Calculated properties

compound; space group; case; functional; remark; workfunction [eV]; measured
Li3Sb; Pm-3m; (111) surface, 9.5 Å film; DFT (LDA); -; 4.06; -
FeSe; P4/nmm; nanosheet, number of layers: 2; DFT (LDA); doubtful; 4.60; FeSe (P4/nmm): work function 5.05 eV (on the (001) face, by laser photoemission, on a cleaved crystal)